Computed values

Q: What does optPBE-vdW give for CrZnAl2 in I-4m2?
A: The calculated band gap is 0.00 eV.

Task: estimate the GW (G₀W₀@HSE06) result for Zr2SiGeO8 in I-4m2 (+1% biaxial strain in the (110) plane).
Answer: calculated band gap 7.18 eV

Task: estimate the DFT (LDA) result for Hf2Pt2TlSb in I-42d (on the lattice of Hf2Pt2AlSb).
Answer: calculated band gap 0.81 eV

Task: estimate the DFT-HSE06 result for TiHf2CN2 in I4mm (on the lattice of TiNb2CN2).
Answer: calculated band gap 0.00 eV

Task: estimate the DFT-r2SCAN result for PtNi3Se6 in R3.
Answer: calculated band gap 0.00 eV

Task: estimate the TPSSh result for TiAuGa in F-43m (-2.4% biaxial strain in the (001) plane).
Answer: calculated band gap 0.91 eV

Task: estimate the HSE03 result for AlScIn2N4 in Cm.
Answer: calculated band gap 2.48 eV

Q: What does DFT-HSE06 give for Ni2PtMn in P4/mmm?
A: The calculated band gap is 0.00 eV.

Q: What does DFT-HSE06 give for BaIn2Sb in P4mm?
A: The calculated band gap is 0.00 eV.

Q: What does mBEEF give for ZrW2N3 in Cm?
A: The calculated band gap is 0.00 eV.

Task: estimate the PBEsol+D3(BJ) result for ZnSe in R3m (+2% biaxial strain in the (0001) plane, other dimensions held).
Answer: calculated band gap 0.94 eV
In the lab, unstrained ZnSe (zincblende, F-43m) shows a band gap of 2.67 eV.

Q: What does DFT-r2SCAN give for ScSi in Cmcm (on the lattice of YSi)?
A: The calculated band gap is 0.00 eV.

Task: estimate the r2SCAN+rVV10 result for Y4RuNi3 in P4/mmm.
Answer: calculated band gap 0.00 eV

Task: estimate the DFT-HSE06 result for LaGa2AlSb4 in C2/m.
Answer: calculated band gap 0.00 eV

Q: What does DFT-HSE06 give for ordered Sn0.5Si0.5O2 in Cmmm?
A: The calculated band gap is 4.10 eV.

Task: estimate the DSH result for MgIn2S4 in I-42m.
Answer: calculated band gap 3.48 eV

Task: estimate the PBEsol+SOC result for YZn2Al in R-3m.
Answer: calculated band gap 0.00 eV

Task: estimate the DD-RSH-CAM result for Rb2K3AgO2Te in Pmm2 (+3% biaxial strain in the (100) plane, other dimensions held).
Answer: calculated band gap 3.65 eV

Task: estimate the DFT-HSE06 result for La2MnSn in R3m (remark: not the ground state).
Answer: calculated band gap 0.00 eV

Q: What does DFT-HSE06 give for Sc6CoNi3Zn2 in I4mm?
A: The calculated band gap is 0.00 eV.

Task: estimate the DD-r2SCANH result for Ba2TlTaO6 in Fm-3m.
Answer: calculated band gap 4.64 eV

Q: What does GW (G₀W₀@HSE06) give for β-TeO3 (-3% biaxial strain in the (11-20) plane)?
A: The calculated band gap is 4.34 eV.
Experiment gives unstrained TeO3 (VF3-type rhombohedral (phase I, beta-TeO3), R-3c) a band gap of 3.25 eV (powder).

Task: estimate the SCAN0 result for Be3ZnTe4 in P-43m.
Answer: calculated band gap 3.47 eV

Q: What does DD-r2SCANH give for lithium niobate-type MgTiO3 (+1% uniaxial strain along [11-20])?
A: The calculated band gap is 5.82 eV.
As measured, unstrained MgTiO3 (R-3) has a band gap of 3.7 eV (298 K).

Task: estimate the B1WC result for LaTlSSe in P-6m2 (on the lattice of YTlSSe).
Answer: calculated band gap 2.13 eV

Task: estimate the DD-RSH-CAM result for 1T-HfS2 in P-3m1 (+2.4% shear strain between [1-100] and [11-20]).
Answer: calculated band gap 1.81 eV
In experiments on unstrained HfS2 (P-3m1), the band gap is 1.9 eV.

Task: estimate the DFT-HSE06 result for Be2SnGeBi2As2 in C2 (remark: doubtful).
Answer: calculated band gap 0.24 eV

Task: estimate the TASK result for LaH2Br in R-3m (at 6 GPa).
Answer: calculated band gap 3.44 eV

Q: What does DFT-r2SCAN give for ordered Si0.5Sn0.5 in Pmma (at 2 GPa)?
A: The calculated band gap is 0.00 eV.

Task: estimate the PBEsol+DMFT result for NbZrCGe in P-6m2.
Answer: calculated band gap 0.00 eV

Q: What does DFT-HSE06 give for V6Mo3MnCr2 in Cmmm?
A: The calculated band gap is 0.00 eV.

Q: What does WC give for ordered Sn0.8Ge0.1Si0.1 in I-4?
A: The calculated band gap is 0.00 eV.